When Mo3ReTe8 in Pmm2, no. 25 is calculated with r²SCAN+rVV10, the cell length a is 3.498 Å, the cell parameter along the b axis is 14.27 Å, the length of lattice vector c is 6.155 Å, the ρ is 8.078 g/cm^3 and the nearest-neighbor distance averaged over all atoms is 2.701 Å.
Experiment gives PbCl2 (Pnma) a = 7.608, b = 4.525, c = 9.03 Å (on the paper's own axes). Experiment gives unstrained PbCl2 (cotunnite, Pnma) a density of 5.9 g/cm³. We ran DFT-PBEsol on cotunnite (PbCl2) in Pnma (+3.6% biaxial strain in the (010) plane) and found that its cell length a is 7.812 Å, its cell parameter along the b axis is 4.348 Å, its length of lattice vector c is 9.393 Å, its ρ is 5.790 g/cm^3, its nearest-neighbor distance averaged over all atoms is 2.833 Å and its shortest Pb–neighbor distance in the first coordination shell is 2.815 Å.